Compound & Symmetry & System & Theory & Remark & Result & expt. \\
\hline
Mg$_2$Zr$_7$N$_9$ & P$\bar{3}$m1 & - & r2SCAN & - & bulk modulus B$_0$ 225 GPa & - \\
ZrTe$_3$ & Cmcm & (010) face & r²SCAN+D4 & - & E$_{surf}$ 0.15 J m-2 & - \\
Ag$_2$HgSiTeS$_3$ & Cm & - & r²SCAN+rVV10 & - & net magnetic moment μ 0.00 μB per atom & - \\
Sn3Ge & P-4m2 & - & r²SCAN+rVV10 & - & formation energy per atom 0.04 eV atom⁻¹ & - \\
CaN$_4$ & I4/mmm & wavelength: 633, thickness: 10 & r²SCAN, from the optical spectrum & - & ħω_p (Drude) 4.05 eV & - \\
Ag6ZnSi & P-6m2 & - & r2SCAN & - & bulk modulus B$_0$ 103 GPa & - \\
Bi$_2$Br$_5$Cl & Pm & (10$\bar{2}$) face & r²SCAN+rVV10 & perhaps lowered by a distortion & E$_{surf}$ 0.21 J m-2 & - \\
Nb$_6$V$_3$O$_{11}$ & P$\bar{3}$m1 & - & r²SCAN+U & - & volume per atom 11.5 A^3/atom & - \\
VO & P63/mmc & - & r2SCAN & - & volume per atom 9.7 A^3/atom & VO (Fm-3m): volume 8.74 Å³/atom (diffraction) \\
Bi2WO6 & Pca21 & - & Meep, on r²SCAN with the gap of HSE06 & - & efficiency η of a metalens zone (λ = 532 nm) 55 % & - \\
PdCu$_5$Zn$_6$ & P$\bar{3}$m1 & (11$\bar{2}$0) face & r2SCAN & - & E$_{vac}$ − E$_F$ 4.77 eV & - \\
ScCuSn & F-43m & - & r2SCAN & - & formation energy per atom -0.61 eV atom⁻¹ & - \\
CoCr(BO3)2 & R-3 & (10-14) surface & r²SCAN+U & - & ionization potential 7.05 eV & - \\
Cs$_6$CdTl$_6$Ge$_6$ & R$\bar{3}$ & (10$\bar{1}$1) face & PBEsol & - & E$_{surf}$ 0.13 J m-2 & - \\
CsYCoS$_3$ & Cmcm & - & HSE06 & - & computed minimum vertical gap between the valence and conduction bands 2.58 eV & - \\
Zn$_2$Ge$_3$O$_8$ & P4$_3$32 & - & HSE06 & - & computed minimum vertical gap between the valence and conduction bands 4.63 eV & - \\
Ge$_3$As$_2$P & C2/m & - & rev-vdW-DF2 & - & net magnetic moment μ 0.00 μB per atom & - \\
Ge$_3$P$_5$ & Cm & - & HSE06 & - & net magnetic moment μ 0.00 μB per atom & - \\
Lu$_2$IrB$_2$ & P4/mbm & - & r2SCAN & - & net magnetic moment μ 0.00 μB per atom & - \\
Na$_4$CaFe$_3$(PO$_4$)$_4$ & P$\bar{1}$ & - & r²SCAN+U & - & volume per atom 11.4 A^3/atom & - \\
ε-In$_2$S$_3$ & - & - & strained cells' levels (r²SCAN, without spin-orbit coupling) & - & electron deformation potential 7.7 eV & - \\
CsZnBiSb & I4/mmm & - & r²SCAN+rVV10 & - & bulk modulus B$_0$ 27 GPa & - \\
RuIr$_4$Te$_6$Se$_4$ & C2/m & (510) face & r²SCAN+rVV10 & - & E$_{surf}$ 0.97 J m-2 & - \\
NbWO$_4$ & Cmmm & - & optB86b-vdW & - & density ρ 8.22 g/cc; signed distance to the hull of all other phases (positive above) 89 meV atom⁻¹; Fermi-level density of states 0.50 per eV per atom & - \\